Calculated properties

Calculations on LaRhPb3 (I4mm) with r2SCAN-L yield a theoretical band gap of 0.00 eV. With HSE06 hybrid DFT, we obtain for orthorhombic La-In-Al-Sn compound LaInAlSn (Pmmm, no. 47) a theoretical band gap of 0.00 eV. With DFT (PBEsol), we obtain for monoclinic Al4N3P (Pm, no. 6) ((001) biaxial strain, ε = +1.5%) a theoretical band gap of 0.51 eV. Calculations on rhombohedral Ta-W-Nb compound Ta2W4Nb (R-3m, no. 166) with optPBE-vdW yield a theoretical band gap of 0.00 eV. With DD-RSH-CAM, we obtain for trigonal CsRbSeF6 (P3m1, no. 156) a theoretical band gap of 8.30 eV. With HISS, we obtain for rhombohedral Ta-Ru-Al compound Ta2RuAl3 (R-3m, no. 166) (constrained to the Hf2RuAl3 lattice) a theoretical band gap of 0.00 eV. Measurements on SiC (F-43m) find a band gap of 2.3 eV. Calculations on 3C-silicon carbide with DD-PBE0 yield a theoretical band gap of 2.33 eV. With LDA (VWN), we obtain for cubic In3BN4 (P-43m, no. 215) (9 GPa) a theoretical band gap of 0.00 eV. Calculations on Au2In3Sn (P-4m2) with HISS yield a theoretical band gap of 0.00 eV. Calculations on tetragonal ordered Ga0.75Al0.25P (P-4m2, no. 115) with LAK yield a theoretical band gap of 2.31 eV. In the lab, Ba2ScSbO6 (Fm-3m) shows a band gap of 4.2 eV (powder, diffuse reflectance). Calculations on cubic Ba2ScSbO6 (Fm-3m, no. 225) with HISS+SOC yield a theoretical band gap of 6.71 eV. Calculations on triclinic NiSe6Br2 (P-1, no. 2) with HSE06 hybrid DFT yield a theoretical band gap of 1.80 eV. Calculations on cubic Nb-Cr-Ru compound Nb2CrRu (Fm-3m, no. 225) with HSE06 hybrid DFT yield a theoretical band gap of 0.00 eV. With r2SCAN meta-GGA, we obtain for MgCd5S6 (Cm) a theoretical band gap of 1.89 eV. With BEEF-vdW, we obtain for tetragonal Au-Zn-Al compound AuZnAl4 (I4_1/amd, no. 141) (constrained to the NiZnAl4 lattice) a theoretical band gap of 0.00 eV. With DFT (PBEsol), we obtain for monoclinic copper scandium aluminum chloride Cu2ScAlCl8 (C2, no. 5) (remark: doubtful: it relaxed to a cell whose proportions differ from the given one's by over 8%) a theoretical band gap of 2.49 eV.